DFT results

B2 FeAl, -2% biaxial strain parallel to (001) by CHGNet 0.3.0 (machine-learned potential) => volume per atom 12 Å3/atom; vs measured: unstrained FeAl (Pm-3m): volume 12.32 Å³/atom (diffraction)
orthorhombic TiNbN<sub>2</sub> (Pmm2, orthorhombic) by rSCAN => volume per atom 10 Å3/atom
CdZn3Te4 (Amm2) by GGA-PBEsol => volume per atom 29 Å3/atom
trigonal ordered WS<sub>1.5</sub>Se<sub>0.5</sub> (P3m1, trigonal), uniaxial [11-20] strain of +1% by DFT-LDA => volume per atom 18 Å3/atom
W6RhPt (P4/mmm), +2% biaxial strain in the (001) plane by MACE-MPA-0 (machine-learned potential) => volume per atom 16 Å3/atom
cubic Ir<sub>3</sub>Pb (Pm-3m, cubic) by GGA-PBEsol => volume per atom 16 Å3/atom
TiAl2 (Cmmm) by PET-OMat-S (machine-learned potential) => volume per atom 16 Å3/atom; vs measured: volume 16.09 Å³/atom (diffraction)
orthorhombic Pt<sub>3</sub>Cd<sub>3</sub>AlAs (Pmm2, orthorhombic) by SevenNet-0 (machine-learned potential) => volume per atom 18 Å3/atom